evGW0 predicts that α-PbO2-type SnO2 (Pbcn) has a calculated band-gap energy of 3.55 eV. As measured, SnO2 (Pbcn) has a band gap of 3.74 eV (film, optical transmission).
phonons alone in r²SCAN, at 300 K gives ScMgIr2 (#225) an electron λ_mfp (300 K, r2SCAN) of 24.9 nm.